{"compound": "Li₄CuZnSnSb", "space_group": "#160", "system": "temperature: 300", "method": "Boltzmann equation in PET-MAD, on a structure that the potential relaxed and DFT didn't", "mean lattice thermal conductivity at 300 K by the Boltzmann equation in a learned potential [W/(m K)]": 3.35, "lattice thermal conductivity in its best direction at 300 K by the Boltzmann equation in a learned potential [W/(m K)]": 3.38, "lattice thermal conductivity in its worst direction at 300 K by the Boltzmann equation in a learned potential [W/(m K)]": 3.33, "ratio of the best direction's lattice thermal conductivity to the worst's at 300 K by the Boltzmann equation in a learned potential": 1.01, "mean lattice thermal conductivity with one isotope of each element at 300 K by the Boltzmann equation in a learned potential [W/(m K)]": 3.41, "mean width of the phonons, as a share of their frequency, at 300 K by the Boltzmann equation in a learned potential [%]": 2.65}
{"compound": "PdPtF₆", "space_group": "#148", "method": "r²SCAN", "density [g/cm³]": 6.58, "energy above competing phases [meV/atom]": -94, "cohesive energy [eV/atom]": 3.41}
{"compound": "GeSeS(100) slab", "space_group": "#24", "method": "r²SCAN", "ionization potential [eV]": 5.93}
{"compound": "RaThHg₂Pb₂", "space_group": "#187", "method": "PBEsol", "magnetic moment [μB/atom]": 0.00}
{"compound": "Lu₂Sc₂C₃", "space_group": "#199", "method": "r²SCAN", "volume [Å³/atom]": 14.7}
{"compound": "CoFe2S3", "space_group": "Imm2", "method": "r²SCAN", "formation energy [eV/atom]": -0.50}
{"compound": "ruthenium(IV) oxide", "space_group": "#60", "method": "r2SCAN+rVV10", "width of the hyperbolic range of photon energy [eV]": 0.00, "chroma C*": 24, "lightness L*": 66, "redness a*": 16, "yellowness b*": 17, "share of sunlight that a flat surface absorbs [%]": 51}
{"compound": "Cu₅PdIrTe₇", "space_group": "#160", "method": "r2SCAN+rVV10", "volume [Å³/atom]": 20.5}
{"compound": "Cu₃Au₃Sn₄Si₆P₁₂", "space_group": "#160", "method": "HSE06", "calculated band gap [eV]": 0.40}
{"compound": "ScZrN₂", "space_group": "#129", "system": "spin-orbit: if heavy", "method": "phonons alone in r2SCAN, at 300 K", "phonon-limited resistivity at 300 K in r2SCAN, with any correction for spin-orbit coupling [μΩ cm]": 16.98, "mean free path of electrons at 300 K in r2SCAN, with any correction for spin-orbit coupling [nm]": 8.0}
{"compound": "BaMn₂O₃", "space_group": "#71", "method": "r2SCAN+U", "largest atomic moment [μB]": 4.03, "magnetisation [T]": 0.00, "lead of parallel spins over the best other order [meV per magnetic atom]": -79, "experimental value": "ordered moment 4.7 μB (for Mn, roughly, at 3 K, by neutron diffraction, on a powder)"}
{"compound": "In2ZrS5", "space_group": "P-3m1", "method": "HSE06", "complexity factor of the electrons in HSE06": 8.8, "electron mass in HSE06, in the lightest direction [mₑ]": 0.30, "least vertical distance from the electrons' band to the next, near its edge, in HSE06 [eV]": 0.56, "assured complexity factor of the electrons in HSE06": 8.8, "assured density-of-states mass of the electrons in HSE06 [mₑ]": 1.89, "least vertical distance from the electrons' band to the next, near its edge, in HSE06, up to 5 eV [eV]": 0.56}
{"compound": "Cu2SnSiS4", "space_group": "P31", "method": "HSE06", "magnetic moment [μB/atom]": 0.00}
{"compound": "barium orthotitanate", "space_group": "#14", "system": "temperature: 300", "method": "Boltzmann equation in the hybrid HSE06", "mean lattice thermal conductivity in HSE06 at 300 K [W/(m K)]": 1.07, "lattice thermal conductivity in its worst direction at 300 K by the Boltzmann equation in HSE06 [W/(m K)]": 0.93, "ratio of the best direction's lattice thermal conductivity to the worst's at 300 K by the Boltzmann equation in HSE06": 1.39, "mean width of the phonons, as a share of their frequency, at 300 K by the Boltzmann equation in HSE06 [%]": 5.84, "share of the lattice thermal conductivity that is tunnelling between modes at 300 K by the Boltzmann equation in HSE06 [%]": 35.57}
{"compound": "TlCuS", "space_group": "#129", "method": "HSE06", "calculated least direct gap [eV]": 1.54}
{"compound": "Ga₈ON₇", "space_group": "#156", "method": "r²SCAN", "shear modulus [GPa]": 94, "Young's modulus [GPa]": 241}